Ge2BiSbSe5 in Cm
functional: r2SCAN meta-GGA
remark: without LO-TO splitting
highest phonon wavenumber at q = 0 (without LO–TO splitting): 209 cm⁻¹

HfCoNiSi3 in #160, pressure: 4 GPa
functional: GGA-PBEsol
lowest zone-center optical phonon frequency (negative if imaginary): 116.0 cm⁻¹

TiClI3 in #186
functional: r2SCANh
calculated energy gap: 2.8 eV

Sr2ScAuO6 in #225
functional: DFT-LDA
calculated smallest valence-to-conduction band gap at the same k-point: 1.533 eV

CrVO4-type indium vanadate, under biaxial strain of -0.75% in the (100) plane
functional: DD-r2SCANH
calculated energy gap: 5.9 eV

V2Pb in #139, in the Ta2Pb lattice
functional: vdW-DF3-opt1
DOS near EF (about ±0.2 eV): 0.870 states/eV per atom
⟨vF⟩: 2.776 10⁵ m/s

ZnSnPAs in #24
functional: r2SCAN meta-GGA
heat of formation: -0.3 eV/atom

ordered La2Si1.5Ge0.5O7 in #6, in the Y4Si3GeO14 lattice
functional: DD-r2SCANH
calculated energy gap: 7.9 eV

cubic perovskite BaMoO3 in Pm-3m, +1% uniaxial strain along [001], other dimensions held
functional: LAK
DOS near EF (about ±0.2 eV): 0.428 states/eV per atom
energy difference ΔE with respect to the unstrained lattice: 0.066 meV per atom
uniaxial stress (tension positive): 1.912 GPa

MgNbRuNi in #216
functional: LAK
average volume per atom: 15 Å3/atom

Fe in Fm-3m, at 7.5 GPa
functional: GGA-PBEsol
remark: doubtful
average volume per atom: 10 Å3/atom
experiment: Fe (Fm-3m) at ambient pressure: volume 11.58 Å³/atom (diffraction)

Zn2Ni3Si in #166
functional: GGA-PBEsol
heat of formation: -0.3 eV/atom

MnZnSn in #129, in the MnZnGe lattice
functional: HISS
remark: without LO-TO splitting
highest phonon wavenumber at q = 0 (without LO–TO splitting): 255 cm⁻¹

ordered Sn0.375Si0.125Ge0.5 in #38, under biaxial strain of +1% in the (100) plane
functional: r2SCAN meta-GGA
DOS near EF (about ±0.2 eV): 0.055 states/eV per atom
energy difference ΔE with respect to the unstrained lattice: 2.138 meV per atom
mean biaxial stress (tension positive): 1.214 GPa

HfRu2P2 in #139
functional: r2SCAN meta-GGA
remark: without LO-TO splitting
highest phonon wavenumber at q = 0 (without LO–TO splitting): 549 cm⁻¹

Ir2InGa in P4/mmm
functional: GGA-PBEsol
DOS near EF (about ±0.2 eV): 0.311 states/eV per atom
G_Hill: 79.12 GPa
polycrystalline Young's modulus (Hill): 211.8 GPa
C11: 360.8 GPa
C12: 118.7 GPa
C13: 181.2 GPa

Ba2Ga in #139
functional: HSE06 hybrid DFT
bulk modulus K: 15 GPa

La3Sn in #139
functional: r2SCAN meta-GGA
DOS near EF (about ±0.2 eV): 1.255 states/eV per atom
⟨vF⟩: 3.669 10⁵ m/s
unscreened plasma energy averaged over polarisation directions: 4.287 eV
ωp (basal plane): 4.477 eV
free-carrier plasma energy in the c direction: 3.878 eV
ρ0λ averaged over transport directions: 11.83 10⁻¹⁶ Ω m²

Mg3Cu3In in R-3m
functional: GGA-PBEsol
electron-phonon resistivity at 300 K: 8 micro-ohm cm

AcLaTl2Se3S in #6
functional: SG4
average volume per atom: 31 Å3/atom

BaCa4Cd in #123, under biaxial strain of -3% in the (001) plane
functional: DFT-LDA
DOS near EF (about ±0.2 eV): 1.369 states/eV per atom

gamma-Si3N4 in Fd-3m
functional: r2SCAN meta-GGA
calculated energy gap: 4.0 eV
experiment: band gap 5.05 eV

ScGaCu2O4 in #164, (1,1) superlattice
functional: MS0
heat of formation: -2.0 eV/atom

ordered BiSbS1.5Te1.5 in #166
functional: rVV10
G_Hill: 21.37 GPa
polycrystalline Young's modulus (Hill): 54.01 GPa
C11: 81.09 GPa
C12: 25.51 GPa
C13: 24.90 GPa
C33: 44.22 GPa

ordered HgS0.4Te0.6 in #119
functional: r2SCAN meta-GGA
average volume per atom: 31 Å3/atom

Ti2CuSn in #123
functional: HSE12s
Debye temperature derived from elastic moduli: 363.1 K

As4Se3SCl4 in #8
functional: optB88-vdW
orientationally averaged effective hole mass (harmonic average): 1.552 mₑ

BaPd2Al3 in #191
functional: SCAN
DOS near EF (about ±0.2 eV): 0.679 states/eV per atom

Al4RhNi in #97
functional: r2SCAN meta-GGA
DOS near EF (about ±0.2 eV): 0.392 states/eV per atom
unscreened plasma energy averaged over polarisation directions: 6.786 eV
ωp (basal plane): 7.552 eV
free-carrier plasma energy in the c direction: 4.909 eV
ρ0λ averaged over transport directions: 9.113 10⁻¹⁶ Ω m²
bulk resistivity × MFP, basal plane: 7.465 10⁻¹⁶ Ω m²

ZrTaSi2 in #11
functional: GGA-PBEsol
Debye temperature derived from elastic moduli: 453.3 K

Y4Rh4PbSi3 in #107
functional: PET-MAD-S 1.6 (machine-learned potential)
average volume per atom: 20 Å3/atom

AlNbO4 in F-43m
functional: GGA-PBEsol
bulk modulus K: 96 GPa